According to DFT (PBEsol), Zn3In2Si3N8 (space group Pm) (-1.5% uniaxial strain along [100]) has an average volume per atom of 11.5 Å^3/atom. At the PET-MAD-S 1.6 (machine-learned potential) level, hexagonal diamond silicon (space group P6$_{3}$/mmc, no. 194) (remark: without LO-TO splitting) shows an ω$_{max}$(Γ) of 508 cm^-1. In the lab, Si (P63/mmc) shows a highest zone-centre phonon of 516 cm⁻¹ (4-layer polytype, powder, Raman at room temperature). According to DFT (PBE), zincblende cadmium telluride has a calculated energy gap of 0.62 eV. Experiment gives it a band gap of 1.5 eV (zinc blende). At the EAM (force field) level, B2 CoAl (space group Pm-3m) (+4.5% uniaxial strain along [111]) (remark: without LO-TO splitting) shows an ω$_{max}$(Γ) of 382 cm^-1. At the WC level, NaCl-type calcium telluride (-1% uniaxial deformation along [001]) shows an E$_{strain}$ of 0.925 meV/atom and an applied uniaxial stress (σ > 0 for tension) of -0.960 GPa. At the vdW-DF level, hexagonal HgSiN$_{2}$ (space group P$\bar{6}$m2, no. 187) shows an electronic density of states at the Fermi level N(E$_{F}$) of 0.490 states/eV per atom and an average v$_{F}$ of 3.165 10⁵ m/s. At the DFT (PBEsol) level, BiScO3 (space group R3c) shows a calculated energy gap of 3.07 eV. According to DFT (PBE), orthorhombic SrFePd$_{3}$C (space group Pnma, no. 62) has a maximum local spin moment of 2.530 μ_B. At the DFT (PBE) level, trigonal Al$_{3}$PAs$_{2}$ (space group P3m1, no. 156) shows a frequency of the lowest Γ-point optical mode (negative values denote imaginary frequencies) of 68.39 cm^-1, an average ε$_{∞}$ of 9.035, a long-wavelength refractive index n$_{∞}$ averaged over polarisation directions of 3.006 and a birefringence Δn (n$_{e}$ − n$_{o}$) of -0.003. According to B3LYP, cubic Ag$_{2}$ClBr (space group Fd$\bar{3}$m, no. 227) has a calculated energy gap of 2.51 eV. According to MACE-MPA-0 (machine-learned potential), In6P2NAs3 (space group P31m) has a frequency of the lowest Γ-point optical mode (negative values denote imaginary frequencies) of 50.49 cm^-1. According to DFT (PBE), WMoN2 (space group Pnnm) (-1.6% biaxial strain in the (001) plane) has a unit-cell parameter a of 4.871 angstrom, a b-axis length of 5.657 angstrom, a unit-cell parameter c of 2.893 angstrom, a mass per unit volume of 12.82 g cm⁻³, an average nearest-neighbor distance of 2.165 angstrom and a minimum first-shell distance around Mo of 2.164 angstrom. At the DFT (PBE) level, wurtzite beryllium telluride (biaxial ε$_{∥}$ = -3.6%, (0001) plane) shows a unit-cell parameter a of 3.850 angstrom, a unit-cell parameter c of 6.670 angstrom, a mass per unit volume of 5.300 g cm⁻³, an average nearest-neighbor distance of 2.392 angstrom, a minimum first-shell distance around Te of 2.392 angstrom and a longest Te bond length in the first coordination shell of 2.451 angstrom. Experimentally, unstrained BeTe (F-43m) has a density of 5.09 g/cm³. At the DFT (PBE) level, a 2D slab of WMoS$_{2}$Se$_{2}$ (strained +0.8% along both in-plane axes) (remark: without LO-TO splitting) shows an ω$_{max}$(Γ) of 417 cm^-1. According to PBEsol+U, tetragonal TaNbO$_{5}$ (space group I4mm, no. 107) has a calculated lowest direct bandgap of 1.139 eV. According to HSE06@PBE, trigonal Mo$_{2}$SSe$_{3}$ (space group P3m1, no. 156) has a calculated energy gap of 1.10 eV.